- ordered Ge0.375Si0.625 (space group Cm, #8), uniaxially strained by +1.5% along [100]: PBE0@PBE computed lowest direct band-gap energy E_dir 1.960 eV
- WMoS2Se2 (space group P3m1): PBE+D3(BJ) computed lowest direct band-gap energy E_dir 1.036 eV [measured: WMoS2Se2 (alloy, P63/mmc): optical gap 1.74 eV (nanostructure, UV-Vis absorbance)]
- ordered Mg0.75Zn0.25O (space group Pmm2, #25), biaxially strained by +1.5% in the (010) plane: HSE06@PBE computed lowest direct band-gap energy E_dir 4.422 eV
- SiO2 (space group P6322, #182), under 8 GPa: HSE06@PBE computed lowest direct band-gap energy E_dir 7.583 eV [measured: SiO2 (P42/mnm) at ambient pressure: optical gap 8.75 eV (single crystal, 290 K, optical absorption threshold)]
- vacancy-ordered double perovskite Cs2TeI6: DFT-HSE06 computed lowest direct band-gap energy E_dir 2.185 eV
- FeSi-type OsSi (space group P213, #198): B3LYP computed lowest direct band-gap energy E_dir 1.595 eV [measured: band gap 0.34 eV (direct)]
- ordered Si0.5Ge0.5 (space group C2/c, #15): HSE06@PBE computed lowest direct band-gap energy E_dir 1.204 eV
- Li4BN2Cl (space group P4/mmm): HSE06@PBE computed lowest direct band-gap energy E_dir 3.655 eV
- Rb2NiF6 (space group Fm-3m), +1% biaxial strain in the (001) plane: DFT-HSE06 computed lowest direct band-gap energy E_dir 4.400 eV
- AsAl2BN4 (space group Cm, #8): PBE0@PBE computed lowest direct band-gap energy E_dir 3.472 eV
- ordered Al0.5In0.5N (space group Pmma, #51): DFT (LDA) computed lowest direct band-gap energy E_dir 0.826 eV [measured: Al0.5In0.5N (alloy, wurtzite, P63mc): optical gap 2.56 eV (film, sputtered on sapphire, degenerate n-type 10^20-10^21 cm-3, Burstein-Moss shifted)]
- Zn2SnGeO6 (space group R3, #146): HSE06@PBE computed lowest direct band-gap energy E_dir 3.831 eV
- SnSi5C6 (space group R3, #146), +1.6% (0001) biaxial strain, out-of-plane dimension fixed: HSE06@PBE computed lowest direct band-gap energy E_dir 3.742 eV
- ordered Si0.5Ge0.5O2 (space group Cmmm, #65): MS2 computed lowest direct band-gap energy E_dir 3.098 eV
- ordered In0.5Ga0.5P (space group P3m1, #156): GW (G0W0@PBE) computed lowest direct band-gap energy E_dir 1.389 eV [measured: In0.5Ga0.5P (alloy, F-43m): band gap 1.98 eV]
- ordered In0.5Ga0.5S (space group P-6m2, #187), biaxially strained by +1.5% in the (0001) plane: HSE06@PBE computed lowest direct band-gap energy E_dir 1.500 eV
- alpha-CdSO4, biaxially strained by +1% in the (100) plane: DFT-PBE computed lowest direct band-gap energy E_dir 3.181 eV
- Sr2ZrTiO6 (space group I4/m, #87): HSEsol computed lowest direct band-gap energy E_dir 4.081 eV
- In3PAsSb (space group P3m1, #156): r2SCAN0 computed lowest direct band-gap energy E_dir 0.820 eV
- ordered In0.5Ga0.5Se, two-dimensional structure: TPSS computed lowest direct band-gap energy E_dir 1.701 eV
- anatase-type SnO2: revTPSS computed lowest direct band-gap energy E_dir 2.034 eV [measured: SnO2 (rutile, P42/mnm): band gap 3.5 eV]
- ordered GaP0.5As0.5 (space group P3m1, #156), biaxially strained by -3% in the (0001) plane: PBE0@PBE computed lowest direct band-gap energy E_dir 2.599 eV [measured: GaP0.5As0.5 (alloy, F-43m): smallest direct gap 2.04 eV (polycrystal, 1e+17 carriers per cm³, 300 K, electroreflectance)]
- ordered InSe0.5S0.5, two-dimensional structure, ε_biax = +2% in plane: HSE03 computed lowest direct band-gap energy E_dir 1.910 eV
- ZrSn2PtSe8, two-dimensional structure, ε_biax = +0.75% in plane: DFT-PBEsol computed lowest direct band-gap energy E_dir 0.309 eV